Calculated properties

When KNaNb2O6 (P4/mmm) is calculated with PBEsol, the average volume per atom is 12.5 Å³/atom. When Sb4Se3Te3 (C2/m) is calculated with r2SCAN+D3(BJ), the average volume per atom is 29.9 Å³/atom. When rock-salt tin(II) telluride is calculated with PET-OMat-S (machine-learned potential), the average volume per atom is 32.8 Å³/atom. As measured, it has a volume of 31.45 Å³/atom (diffraction). When Ag2Mg4Ga2Se3S5 (P1) is calculated with r²SCAN, the average volume per atom is 23.4 Å³/atom. When orthorhombic Zn$_3$SeS$_2$ (Imm2, no. 44) is calculated with r²SCAN, the average volume per atom is 20.6 Å³/atom. We ran PET-OMAD-S+D3(BJ) (machine-learned potential) on 3R-MoSe2 (R3m) and found that its average volume per atom is 18.6 Å³/atom. We ran PBE on trigonal CrWN$_2$ (P3m1, no. 156) (remark: doubtful) and found that its average volume per atom is 9.3 Å³/atom. When monoclinic ordered In$_{0.5}$Ga$_{0.5}$As$_{0.875}$P$_{0.125}$ (Pm, no. 6) is calculated with PET-OMAD-S+D3(BJ) (machine-learned potential), the average volume per atom is 24.2 Å³/atom. We ran MACE-MPA-0 (machine-learned potential) on Ni2As (P-62m) and found that its average volume per atom is 12.6 Å³/atom. When tetragonal Co$_2$ThAs$_2$ (P4/nmm, no. 129) is calculated with PBEsol, the average volume per atom is 15.8 Å³/atom. When cubic ruthenium metal (Ru) (Im$\bar{3}$m, no. 229) is calculated with RPBE, the average volume per atom is 14.4 Å³/atom. Experiment gives Ru (P63/mmc) a volume of 13.55 Å³/atom (diffraction). We ran PBEsol on Th2AsP (P4/mmm) and found that its average volume per atom is 22.5 Å³/atom.